According to PET-OMAD-S (machine-learned potential), Au2AgZn (space group Cmmm) has a frequency of the lowest Γ-point optical mode (negative values denote imaginary frequencies) of 28.86 cm-1. At the optB86b-vdW level, orthorhombic TiCuAl (space group Imma, orthorhombic) shows an electronic DOS in a window of about ±0.2 eV centered on the Fermi energy of 0.826 states/eV per atom, a spin polarization near the Fermi level of -17.81 % and a largest local magnetic moment (spin contribution) of 0.708 μ_B. According to HSE06, orthorhombic Ga2B3P5 (space group Imm2, orthorhombic) has an effective mass of electrons of 0.31 m0. At the LDA level, cubic TiW3 (space group Fm-3m, cubic) shows an electronic DOS in a window of about ±0.2 eV centered on the Fermi energy of 0.739 states/eV per atom and a Fermi-surface average of v_F of 6.127 10⁵ m/s. At the SOGGA11 level, monoclinic InAl2As2Bi (space group Pm, monoclinic) shows a V/N of 27.0 Å³ per atom. At the r2SCAN level, cubic Na2TiTeO6 (space group Fm-3m, cubic) shows an E_f of -2.14 eV atom⁻¹. According to HSE06, orthorhombic BaSr3Co2Pd2N2 (space group Fmmm, orthorhombic) has a V/N of 20.9 Å³ per atom. According to r2SCAN, tetragonal K2SrTa2O7 (space group I4/mmm, tetragonal) (at 6 GPa) has a volumetric strain of -4.722 %. According to vdW-DF-cx, rutile vanadium dioxide (space group P4_2/mnm, tetragonal) has an electronic DOS in a window of about ±0.2 eV centered on the Fermi energy of 0.504 states/eV per atom, a spin polarization near the Fermi level of 87.85 % and a largest local magnetic moment (spin contribution) of 0.979 μ_B. According to M06-SX, cubic silver arsenate (Ag3AsO4) (space group P-43n, cubic) has a theoretical energy band gap of 1.55 eV. In the lab, it shows a band gap of 1.55 eV (powder, diffuse reflectance). According to PET-OMat-S (machine-learned potential), Sr3Ca3Pt3Ag2Au (space group C2) (+2.4% biaxial strain in the (100) plane) has a frequency of the lowest Γ-point optical mode (negative values denote imaginary frequencies) of 44.91 cm-1. According to WC, monoclinic Rb2H2SSe (space group Pm, monoclinic) has a direction-averaged hole mass m_h (harmonic mean) of 0.947 m0. According to PBEsol on HSE06 bands+SOC, half-Heusler ZrRuTe (uniaxially strained by +0.8% along [111]) has a 300 K electron mobility averaged over x, y and z of 166.2 cm²/Vs, a μ_e along the stress axis at 300 K of 183.7 cm²/Vs, an average electron mobility perpendicular to the stress at 300 K of 157.5 cm²/Vs, a μ_h (300 K, directional average) of 108.5 cm²/Vs, a hole mobility along the stress direction at 300 K of 71.79 cm²/Vs and a mean hole mobility transverse to the applied stress at 300 K of 126.8 cm²/Vs. At the r2SCAN+rVV10 level, triclinic CuNb2S5O (space group P1, triclinic) (uniaxially strained by +1.5% along [010]) shows an electronic DOS in a window of about ±0.2 eV centered on the Fermi energy of 0.271 states/eV per atom, an elastic strain energy of 0.757 meV per atom and a uniaxial stress (tension positive) of 0.761 GPa. At the PET-MAD-S 1.6 (machine-learned potential) level, MgZnO2 (space group P3m1) (1 + 1 superlattice) shows a V/N of 11.8 Å³ per atom. According to PET-MAD-S 1.6 (machine-learned potential), orthorhombic CuGe2Bi3 (space group Imm2, orthorhombic) (remark: metallic, and in good metals electrons carry most of the heat; the lattice part leaves out scattering by electrons, so may be too high) has a frequency of the lowest Γ-point optical mode (negative values denote imaginary frequencies) of 38.95 cm-1, an orientation-averaged phonon thermal conductivity at 300 K of 7.835 W m⁻¹ K⁻¹ and a mean κ_lat of the monoisotopic crystal at T = 300 K of 7.892 W m⁻¹ K⁻¹.